Formula & Symmetry & System & measured & Theory & Remark & Result \\
\hline
GaS & Fm-3m & - & GaS (P63/mmc): volume = 21.57 Å³/atom (diffraction) & r2SCAN+D4 & - & volume 17 Å³/atom \\
α-quartz silica & - & - & SiO2 (amorphous): electron mass = 0.5 m_e (film, tunnelling effective mass, thermally grown thin oxide, Fowler-Nordheim tunnelling) & DFT (PBE) & - & mean electron mass 0.50 m_e \\
LaZn$_{3}$Si$_{2}$ & P6/mmm, #191 & initially P63/mcm & - & DFT (PBEsol) & - & volume 18 Å³/atom \\
NaSb & P6$_{3}$/mmc, #194 & wurtzite starting geometry & - & r2SCAN+rVV10 & doubtful & mean Fermi velocity 3.611 10⁵ m/s \\
ordered In$_{0.2}$Ga$_{0.8}$P & Imm2, #44 & +1.5% axial strain in the [100] direction & - & PBE0@PBE & - & calculated band gap 2.6 eV \\
ordered Hf$_{0.5}$Ti$_{0.5}$N & P4/mmm, #123 & (001) in-plane biaxial strain of +2% & - & revPBE & - & density of states within about 0.2 eV of the Fermi level 0.450 states/eV per atom; mean Fermi velocity 6.841 10⁵ m/s; mean in-plane stress, positive in tension 10.39 GPa \\
MoVS$_{4}$ & P$\bar{6}$m2, #187 & - & - & DFT (PBEsol) & - & density of states within about 0.2 eV of the Fermi level 0.428 states/eV per atom; spin polarisation near the Fermi level -22.91 %; largest spin moment on one atom 0.409 μB \\
ordered Ge$_{0.75}$Si$_{0.25}$ & P$\bar{3}$m1, #164 & -0.8% axial strain in the [0001] direction & - & GFN1-xTB (tight binding) & doubtful: the gap is so narrow that the bands may be crossed or inverted & calculated band gap 0.0 eV \\